Calculated properties

Calculations on BiScAl2N4 [R-3m, rhombohedral] with PET-OMAD-S (machine-learned potential) yield a shear modulus (Hill average) of 117.4 GPa, a Young's modulus (Hill average) of 295.2 GPa, an elastic constant C11 of 363.5 GPa, an elastic constant C12 of 130.8 GPa, an elastic constant C13 of 109.3 GPa and an elastic constant C33 of 402.4 GPa. With PBEsol, we obtain for chalcopyrite copper gallium sulfide a shear modulus (Hill average) of 37.99 GPa, a Young's modulus (Hill average) of 99.56 GPa, an elastic constant C11 of 118.2 GPa, an elastic constant C12 of 71.31 GPa and an elastic constant C13 of 72.08 GPa. With PET-OMAD-S (machine-learned potential), we obtain for CuAu-ordered GaAlN2 a shear modulus (Hill average) of 106.7 GPa, a Young's modulus (Hill average) of 269.1 GPa, an elastic constant C11 of 362.6 GPa, an elastic constant C12 of 57.94 GPa, an elastic constant C13 of 146.0 GPa and an elastic constant C33 of 269.0 GPa. Calculations on Ta2CuAl [P4/mmm] with PET-OMat-S (machine-learned potential) yield a shear modulus (Hill average) of 60.06 GPa, a Young's modulus (Hill average) of 160.5 GPa, an elastic constant C11 of 285.9 GPa, an elastic constant C12 of 91.10 GPa, an elastic constant C13 of 128.8 GPa and an elastic constant C33 of 209.3 GPa. Calculations on Mg2TiSiO6 [R3, rhombohedral] with LDA yield a shear modulus (Hill average) of 107.8 GPa, a Young's modulus (Hill average) of 273.7 GPa, a highest zone-centre vibration of the computed cell of 735.9 cm⁻¹, an energy of mixing from MgTiO3 and MgSiO3 in the R-3 structure of 28.66 meV/atom, a Poisson's ratio (Hill average) of 0.270 and a longitudinal speed of sound in a polycrystal of 9.279 km/s. Measurements on RbCl (Fm-3m) find a shear modulus of 7.64 GPa (rock salt, 300 K, Hill average of single-crystal elastic constants, ultrasonic pulse), a Young's modulus of 19.73 GPa (NaCl structure, polycrystal, 298 K, Voigt-Reuss-Hill average of single-crystal constants, from single-crystal elastic constants), a C11 of 36.589 GPa (NaCl type, single crystal, 298 K), a C12 of 6.2 GPa (cubic, 298 K) and a C44 of 4.68 GPa. Calculations on B1 rubidium chloride with PBEsol yield a shear modulus (Hill average) of 8.39 GPa, a Young's modulus (Hill average) of 21.54 GPa, an elastic constant C11 of 39.05 GPa, an elastic constant C12 of 5.37 GPa and an elastic constant C44 of 5.05 GPa. Experiment gives BN (cubic (c-BN), F-43m) a shear modulus of 405 GPa. Experiment gives BN (hexagonal, P63/mmc) a Young's modulus of 33.9 GPa (ceramic, 297 K, hot-pressed, 97% BN, perpendicular to molding pressure). With PBEsol, we obtain for w-boron nitride a shear modulus (Hill average) of 390.8 GPa, a Young's modulus (Hill average) of 876.6 GPa, an elastic constant C11 of 952.2 GPa, an elastic constant C12 of 139.2 GPa and an elastic constant C13 of 59.26 GPa. Calculations on HfVNbN3 [I4mm] with MACE-MPA-0 (machine-learned potential) (remark: not the ground state) yield a shear modulus (Hill average) of 106.0 GPa, a Young's modulus (Hill average) of 283.4 GPa, an elastic constant C11 of 465.3 GPa, an elastic constant C12 of 250.3 GPa, an elastic constant C13 of 180.1 GPa and an elastic constant C33 of 465.8 GPa. As measured, TaN (ε, P-62m) has a Young's modulus of 575.65 GPa (293 K). With PET-OMAD-S (machine-learned potential), we obtain for tantalum nitride [I41md, tetragonal] a shear modulus (Hill average) of 193.5 GPa, a Young's modulus (Hill average) of 480.6 GPa, an elastic constant C11 of 607.2 GPa, an elastic constant C12 of 180.1 GPa, an elastic constant C13 of 160.0 GPa and an elastic constant C33 of 579.1 GPa. With PBEsol, we obtain for ScAlN2 [R-3m, rhombohedral] a shear modulus (Hill average) of 160.2 GPa, a Young's modulus (Hill average) of 390.9 GPa, an elastic constant C11 of 474.7 GPa, an elastic constant C12 of 127.6 GPa and an elastic constant C13 of 95.15 GPa. As measured, HfB2 (P6/mmm) has a shear modulus of 228 GPa and a Young's modulus of 500 GPa (polycrystal). With PET-OMAD-S (machine-learned potential), we obtain for AlB2-type hafnium diboride a shear modulus (Hill average) of 207.8 GPa, a Young's modulus (Hill average) of 477.1 GPa, an elastic constant C11 of 538.1 GPa, an elastic constant C12 of 47.71 GPa, an elastic constant C13 of 127.1 GPa and an elastic constant C33 of 364.3 GPa. Calculations on LaPb3 [Pm-3m, cubic] (at 4 GPa) with PET-OMAD-S (machine-learned potential) yield a shear modulus (Hill average) of 11.17 GPa, a Young's modulus (Hill average) of 31.68 GPa, an elastic constant C11 of 67.24 GPa, an elastic constant C12 of 63.41 GPa, an elastic constant C44 of 28.70 GPa and a Poisson's ratio (Hill average) of 0.418. With PBEsol, we obtain for GeSiC2 [P-4m2, tetragonal] a shear modulus (Hill average) of 167.4 GPa, a Young's modulus (Hill average) of 394.4 GPa, an elastic constant C11 of 461.4 GPa, an elastic constant C12 of 26.90 GPa and an elastic constant C13 of 127.6 GPa. Calculations on RuWN [P4/nmm, tetragonal] with PET-MAD-S 1.6 (machine-learned potential) yield a shear modulus (Hill average) of 119.8 GPa, a Young's modulus (Hill average) of 321.4 GPa, an elastic constant C11 of 642.6 GPa, an elastic constant C12 of 238.1 GPa, an elastic constant C13 of 221.1 GPa and an elastic constant C33 of 440.5 GPa. With PBEsol, we obtain for Hg2SeS [P-4m2, tetragonal] a shear modulus (Hill average) of 14.50 GPa, a Young's modulus (Hill average) of 40.01 GPa, a highest zone-centre vibration of the computed cell of 254.1 cm⁻¹, an energy of mixing from HgS and HgSe in the F-43m structure of 5.022 meV/atom, a Poisson's ratio (Hill average) of 0.380 and a longitudinal speed of sound in a polycrystal of 3.094 km/s. With PBEsol, we obtain for Ga4AsP3 [P-43m, cubic] a shear modulus (Hill average) of 50.56 GPa, a Young's modulus (Hill average) of 125.5 GPa, a highest zone-centre vibration of the computed cell of 350.3 cm⁻¹, an energy of mixing from GaAs and GaP in the F-43m structure of 6.413 meV/atom, a Poisson's ratio (Hill average) of 0.241 and a Vickers hardness (empirical estimate) of 7.635 GPa.